Computed values

## silver orthovanadate (Ag3VO4) [No. 15], -0.75% biaxial strain in the (001) plane
PBEsol results
remark: without LO-TO splitting
highest zone-center phonon: 803 cm⁻¹
measured: unstrained Ag3VO4 (C2/c): highest zone-centre phonon 822 cm⁻¹ (powder, 295 K, Raman spectroscopy)